Calculated properties

Measurements on ScF3 (Pm-3m) find a formation enthalpy of -1629.2 kJ/mol, or -4.2214 eV/atom (298 K). According to r²SCAN+D3, ScF3 in Pm-3m has a formation energy of -4.26 eV per atom. According to HSE, BiVO2(SeO3)2 in P21/c (remark: it relaxed far from the starting structure) has a calculated band gap of 3.89 eV. At the SCAN level, C14 Mn₂Sc in P6₃/mmc shows a spin moment of Mn of 3.21 μB. In the lab, TiO2 (P42/mnm) shows a refractive index of 2.903 (rutile, at 589 nm, higher of two principal indices) and a size of the birefringence of 0.287 (rutile, at 589 nm). According to BLYP, rutile TiO₂ in P4₂/mnm (remark: of the electrons alone, at long wavelengths) has a refractive index of 2.81 and a birefringence of 0.301. When ZrMo2 (Fd-3m) is measured, a = 7.53 Å (MgCu2 type, 68 wt% Mo alloy annealed at 1350 C for 150 h). According to r²SCAN+D3, C15 ZrMo2 in Fd-3m has a lattice constant a of 7.563 Å. At the revPBE level, copper metaborate CuB₂O₄ (remark: in its own antiferromagnetic order) shows a net magnetic moment of 0.00 μB per atom. According to optB88-vdW, monoclinic GdK₃F₆ in P2₁/c has a net magnetic moment of 0.70 μB per atom. According to vdW-DF-cx, filled skutterudite Fe₄PrP₁₂ has a bulk modulus of 167 GPa. Experimentally, NiNaO2 (C2/m) has a volume of 9.98 Å³/atom (diffraction). According to vdW-DF3-opt2, O'3-NiNaO₂ has a volume of 9.9 Å³ per atom. At the revPBE level, trirutile Ta₂NiO₆ shows a formation energy of -2.21 eV per atom. In the lab, FeF2 (P42/mnm) shows an ordered moment of 3.93 μB (rutile, single crystal, for Fe, high-energy nonresonant magnetic x-ray diffraction). According to PBE0, rutile-type FeF₂ has a spin moment of Fe of 3.45 μB. According to r²SCAN, corrected for spin-orbit coupling, monoclinic Cu₂PbO₂ in C2/c has a formation energy of -0.74 eV per atom. Measurements on Ru4CeSb12 (Im-3) find a = 9.266 Å (X-ray diffraction). At the HSE level, filled skutterudite Ru₄CeSb₁₂ shows a lattice constant a of 9.268 Å. At the PBE+U level, monoclinic MnBiO₃ in C2/c (remark: of the electrons alone, at long wavelengths) shows a refractive index of 3.16 and a birefringence of 0.269. At the PBE0 level, Heusler Ni2MnSn in Fm-3m shows a spin moment of Ni of 0.24 μB and a spin moment of Mn of 4.14 μB. At the optB88-vdW level, orthorhombic perovskite MnNaF₃ shows a spin moment of Mn of 4.14 μB. Measurements on InN (P63mc) find a C12 of 104 GPa (298 K). Measurements on InN (P63mc) find a C11 of 225 GPa (film, grazing-incidence inelastic x-ray scattering) and a C13 of 108 GPa (film, grazing-incidence inelastic x-ray scattering). According to HSE, wurtzite InN in P6₃mc has an isotropic shear modulus of 61.6 GPa, an isotropic Young's modulus of 162 GPa, an isotropic Poisson's ratio of 0.313, an elastic constant C11 of 235 GPa, an elastic constant C12 of 111 GPa and an elastic constant C13 of 92.0 GPa. In the lab, TiMgO3 (R-3) shows a formation enthalpy of -1570 kJ/mol (298 K, Kubaschewski's thermochemical tables). According to PBE0, geikielite (TiMgO₃) has a formation energy of -3.11 eV per atom. According to r²SCAN+D3, orthorhombic ZnAs has a formation energy of -0.19 eV per atom. According to revPBE, antifluorite Li₂Se in Fm3̄m has a calculated least direct gap of 3.35 eV. In experiments on Ti2MgO5 (Cmcm), the formation enthalpy is -3.251 eV/atom (298 K, NIST-JANAF thermochemical tables). At the MS2 level, karrooite (Ti₂MgO₅) in Cmcm shows a formation energy of -3.13 eV per atom. Experiment gives TiN (Fm-3m) a C44 of 163 GPa (cubic). At the B3LYP level, rocksalt TiN in Fm3̄m shows an elastic constant C33 of 577 GPa, an elastic constant C44 of 181 GPa and an elastic constant C66 of 181 GPa. In the lab, GaPd2 (Pnma) shows a volume of 14.54 Å³/atom (diffraction). At the BLYP level, orthorhombic GaPd₂ in Pnma shows a volume of 16.1 Å³ per atom. Measurements on Mn2BiO5 (Pbam) find a bulk modulus of 138 GPa (synchrotron powder XRD in diamond anvil cell). At the vdW-DF2, Reuss's bound, as under hydrostatic pressure level, mullite-type Mn₂BiO₅ shows a bulk modulus of 120 GPa. At the r²SCAN, corrected for spin-orbit coupling level, Bi2Fe4O9 in Pbam shows a formation energy of -1.50 eV per atom. In experiments on AgTi2 (I4/mmm), a = 2.96, c = 11.85 Å (MoSi2 type (C11b), converted to the accepted unit cell). At the BLYP level, tetragonal AgTi₂ in I4/mmm shows a lattice constant a of 2.967 Å and a lattice constant c of 12.330 Å. In the lab, ZnS (F-43m) shows a refractive index of 2.36 (cubic, polycrystal, at 600 nm, CVD, hot isostatically pressed, multispectral grade). In the lab, ZnS (wurtzite, P63mc) shows a size of the birefringence of 0.02. According to RPBE, zinc-blende ZnS in F-43m (remark: of the electrons alone, at long wavelengths) has a refractive index of 2.41 and a birefringence of 0.000. Experiment gives CuHg(SeO3)2 (P21/c) a volume of 14.51 Å³/atom (293 K, diffraction). At the vdW-DF3-opt2 level, CuHg(SeO3)2 in P21/c shows a volume of 14.7 Å³ per atom. Measurements on SnPdHf (F-43m) find a volume of 20.83 Å³/atom (diffraction). According to optB88-vdW, half-Heusler SnPdHf in F4̄3m has a volume of 21.3 Å³ per atom. Measurements on Y2C (R-3m) find a volume of 22.71 Å³/atom (diffraction). At the GGA-PBEsol level, Y₂C electride shows a volume of 22.3 Å³ per atom. According to BEEF-vdW, triclinic WOF₄ in P1̄ has a lattice constant a of 5.294 Å, a lattice constant b of 8.909 Å, a lattice constant c of 8.938 Å, a cell angle α of 111.96 degrees, a cell angle β of 92.48 degrees and a cell angle γ of 92.81 degrees. As measured, Eu2O6S (C2/c) has a Debye temperature of 360 K (powder, calorimetric, common value for Y, La, Eu compounds, ±50 K). According to r²SCAN, monoclinic Eu₂O₆S in C2/c has a longitudinal speed of sound of 5.33 km/s, a transverse speed of sound of 2.72 km/s and a Debye temperature of 390 K.